Calculated properties

TaV2SiC4 (space group P3m1)
functional: HISS
theoretical band gap: 0.00 eV

RbK2LaBr6 (space group R3)
functional: DFT-HSE06
theoretical band gap: 5.76 eV

Se (space group I4/mmm)
functional: MN12-SX
remark: doubtful: the cell's symmetry or starting geometry may have kept it from a lower structure
theoretical band gap: 0.00 eV
experiment: Se (grey selenium): band gap = 1.8 eV (300 K)

NaLi2BiI6 (space group R3), -1.5% biaxial strain in the (0001) plane
functional: AM05
theoretical band gap: 2.73 eV

fluorite-type SrCl2, -2.4% uniaxial strain along [110], other dimensions held
functional: HSE06+D3
theoretical band gap: 6.71 eV
experiment: unstrained SrCl2 (Fm-3m): band gap = 7.5 eV (Cl K and L2)

KMgCuS2 (space group P2/c), at 4.5 GPa
functional: mBEEF
theoretical band gap: 2.50 eV

SrTiF5 (space group C2/c), at 3 GPa
functional: evGW0@r2SCAN
theoretical band gap: 5.26 eV

MoAu2Cu (space group P4/mmm)
functional: DFT-HSE06
theoretical band gap: 0.00 eV

RbAgC2 (space group P4/mmm)
functional: DD-r2SCANH
theoretical band gap: 4.83 eV

RbBa2TaO5 (space group Immm)
functional: DSH
theoretical band gap: 6.19 eV

ordered Ga0.5Al0.5BN2 (space group Pm), -3% biaxial strain in the (010) plane
functional: DSH
theoretical band gap: 6.11 eV

FrLuSe2 (space group R-3m), +1.6% biaxial strain in the (10-10) plane
functional: LDA+SOC
theoretical band gap: 1.23 eV